Computed values

Experimentally, BeSiN2 (Pna21) has a = 2.869, c = 4.668 Å (mean value; basic cell, superstructure ignored, on the paper's own axes). When wurtzite-derived beryllium silicon nitride is calculated with vdW-DF2, the a is 5.043 Å, the unit cell dimension b is 5.825 Å and the c lattice constant is 4.753 Å.
When TbMnO3 (Pnma) is measured, a = 5.856, b = 7.401, c = 5.302 Å (diffraction, on the paper's own axes). When orthorhombic terbium manganite is calculated with r²SCAN+rVV10, the a is 5.807 Å, the unit cell dimension b is 7.359 Å and the c lattice constant is 5.252 Å.
In experiments on K2SO4 (Pnma), a = 7.476, b = 5.763, c = 10.071 Å (diffraction, on the paper's own axes). When K2SO4 in Pnma is calculated with r2SCAN meta-GGA, the a is 7.460 Å, the unit cell dimension b is 5.739 Å and the c lattice constant is 10.038 Å.
Experiment gives Zn2PN3 (Cmc21) a = 9.418, b = 5.44, c = 4.948 Å (powder X-ray diffraction, on the paper's own axes). When Zn2PN3 in Cmc2_1, No. 36 is calculated with rev-vdW-DF2, the a is 9.352 Å, the unit cell dimension b is 5.467 Å and the c lattice constant is 4.969 Å.
In the lab, Li2EuGeS4 (I-42m) shows a = 6.545, c = 7.696 Å (tetragonal, 173 K). We ran HSEsol on Li2EuGeS4 in I-42m and found that its a is 6.491 Å and its c lattice constant is 7.614 Å.
In the lab, CuI (F-43m) shows a = 6.043 Å (sphalerite, 298 K). When gamma-copper iodide in F-43m, No. 216 is calculated with PBE0, the a is 6.090 Å.
Experimentally, Ni2HfGa (Fm-3m) has a = 6.045 Å (diffraction). We ran MS2 on Heusler Ni2HfGa and found that its a is 5.992 Å.
As measured, Tl3PS4 (Pnma) has a = 8.733, b = 10.849, c = 8.959 Å (diffraction, on the paper's own axes). We ran rVV10 on thallium tetrathiophosphate in Pnma, No. 62 and found that its a is 8.880 Å, its unit cell dimension b is 10.888 Å and its c lattice constant is 9.100 Å.
In experiments on CeSn3 (Pm-3m), a = 4.711 Å (cubic). We ran LAK on CeSn3 in Pm-3m, No. 221 and found that its a is 4.833 Å.
In experiments on ZrGeO4 (I41/a), a = 4.87, c = 10.57 Å (scheelite type). We ran r²SCAN+D4 on scheelite-type zirconium germanate and found that its a is 4.864 Å and its c lattice constant is 10.564 Å.
In experiments on Bi2Te3 (R-3m), a = 4.39, c = 30.6 Å (tellurobismuthite). When rhombohedral bismuth(III) telluride in R-3m, No. 166 is calculated with MS2, the a is 4.368 Å and the c lattice constant is 31.734 Å.
In the lab, Y3Al5O12 (Ia-3d) shows a = 12 Å (cubic). When Y3Al5O12 garnet is calculated with r²SCAN0, the a is 11.945 Å.